Simulation summary

Task: estimate the PET-OMat-S (machine-learned potential) result for CoAlSi (space group P4/nmm).
Answer: volume 13 Å³ per atom

Q: What does r2SCAN give for CHfNZr (space group No. 187) (2 + 2 superlattice)?
A: The volume is 12 Å³ per atom.

Q: What does HSE06 give for GeO$_3$Zr (space group No. 160)?
A: The volume is 14 Å³ per atom.

Task: estimate the r2SCAN result for BaCu$_2$Ge$_4$Sr (space group No. 12) (2 + 2 superlattice).
Answer: volume 22 Å³ per atom

Q: What does r2SCAN give for Nb2CoIrNi8 (space group P-4m2) (1 + 1 superlattice)?
A: The volume is 12 Å³ per atom.

Task: estimate the MS1 result for cubic inverse perovskite Ca$_3$GeO.
Answer: volume 22 Å³ per atom
Measurements on it find a volume of 21.14 Å³/atom (diffraction).

Task: estimate the PBEsol result for CoCr$_2$Fe$_4$Ru (space group No. 115) (1 + 1 superlattice) (remark: doubtful: the cells may be in different spin or electronic states, so their differences needn't come from the stated change).
Answer: volume 11 Å³ per atom

Task: estimate the HISS result for CoInSn (space group P4/nbm) (2 + 2 superlattice).
Answer: volume 18 Å³ per atom

Q: What does r2SCAN give for Ca$_2$S$_3$Se$_3$Sn$_4$ (space group No. 10) (1 + 1 superlattice)?
A: The volume is 26 Å³ per atom.

Q: What does PBEsol give for B$_4$CoCr$_4$Ni (space group No. 59) (2 + 2 superlattice)?
A: The volume is 9 Å³ per atom.

Task: estimate the PBEsol result for M'-YTaO4 (space group P2/c).
Answer: volume 12 Å³ per atom
Measurements on it find a volume of 12.22 Å³/atom (diffraction).

Q: What does HSE06 give for TiS (space group P63/mmc)?
A: The volume is 14 Å³ per atom.
Experimentally, TiS (P63/mmc) has a volume of 15.18 Å³/atom (diffraction).